* VTeSe, two-dimensional structure: DFT (LDA) net moment 0.26 μB/atom
* Pb$_{2}$CoZnSe$_{4}$ in P4/mmm, tetragonal: DFT (LDA) (remark: doubtful) net moment 0.20 μB/atom
* NaMnH$_{3}$ in Pm$\bar{3}$m, cubic: MS2 (remark: not the ground state) net moment 0.00 μB/atom
* Ni in Fm-3m, spins ferromagnetic: DFT (LDA) net moment 0.57 μB/atom; vs measured: Ni (fcc, Fm-3m): saturation moment per atom = 0.62 μB
* L10 CoPd: DFT-r2SCAN net moment 1.22 μB/atom; vs measured: CoPd (alloy, Fm-3m): saturation moment per atom = 1.165 μB (magnetic induction)
* Ta$_{4}$CoAl$_{7}$ in Imm2, orthorhombic: DFT-PBE net moment 0.05 μB/atom
* CoAg in P63/mmc, spins ferromagnetic: PW91+SOC net moment 0.88 μB/atom
* Cu2V2O6Te in C2/m: PBE+U net moment 0.36 μB/atom
* MnFePt$_{6}$ in Fm$\bar{3}$m, cubic, on the lattice of MnFeNi6: DFT-PBEsol net moment 0.92 μB/atom
* MnFe$_{2}$Pd$_{3}$Ni$_{6}$ in Pmm2, orthorhombic, +2.4% biaxial strain in the (001) plane: DFT-r2SCAN net moment 1.30 μB/atom
* Fe$_{2}$CoPd in P4/mmm, tetragonal: DFT-PBEsol net moment 1.89 μB/atom
* VWSe4 in P-6m2: DFT-PBE net moment 0.15 μB/atom
* Ti3Pb3S2O2 in C2: LAK net moment 0.13 μB/atom
* FeNiP$_{2}$S$_{6}$ in C2, monoclinic: DFT-HSE06 net moment 0.20 μB/atom
* Sr$_{2}$ZrRuO$_{6}$ in I4/m, tetragonal: DFT (LDA) net moment 0.20 μB/atom
* CoF2 in P42/mnm: rSCAN net moment 0.00 μB/atom
* PrN in Fm-3m, +1% biaxial strain in the (001) plane, other dimensions held: DFT-r2SCAN net moment 0.99 μB/atom
* CdMnZnS3 in Imm2: AM05 (remark: not the ground state) net moment 0.83 μB/atom
* Li$_{2}$NbOsO$_{6}$ in R3, rhombohedral, -1.6% biaxial strain in the (0001) plane: DFT-PBE net moment 0.23 μB/atom
* W3VSe4Te4 in P3m1: PW91 net moment 0.07 μB/atom
* ordered Ba$_{0.5}$Sr$_{0.5}$RuO$_{3}$ in Imm2, orthorhombic, -0.5% biaxial strain in the (001) plane: DFT-PBE net moment 0.38 μB/atom
* CoNiCu2 in Pmmm: MS2 net moment 0.62 μB/atom
* AgMnTi2F11 in C2/m: PBE+U net moment 0.33 μB/atom
* YTi$_{2}$Si$_{2}$ in P$\bar{3}$m1, trigonal: DFT-PBEsol net moment 0.33 μB/atom
* Co3Pd in Imm2: DFT (LDA) net moment 1.35 μB/atom
* TiNbO$_{4}$ in P$\bar{4}$m2, tetragonal, at 7.5 GPa: DFT-PBE net moment 0.16 μB/atom
* TaNbCo4 in F-43m, spins ferromagnetic: rSCAN (remark: doubtful) net moment 1.03 μB/atom
* CrMn$_{2}$S$_{3}$ in C2/m, monoclinic: WC net moment 0.11 μB/atom
* Fe2Co2PdPtMnNi in R3m: optB86b-vdW net moment 1.73 μB/atom
* CdCl2-type NiCl2 in R-3m, +2% biaxial strain in the (0001) plane: DFT (LDA) net moment 0.67 μB/atom
* manganese monotelluride in P6$_{3}$/mmc, hexagonal, +2% uniaxial strain along [11-20]: DFT-PBEsol (remark: not the ground state; doubtful) net moment 1.86 μB/atom
* Cs$_{2}$K$_{2}$Fe$_{3}$O$_{6}$ in C2/m, monoclinic: DFT-r2SCAN net moment 0.00 μB/atom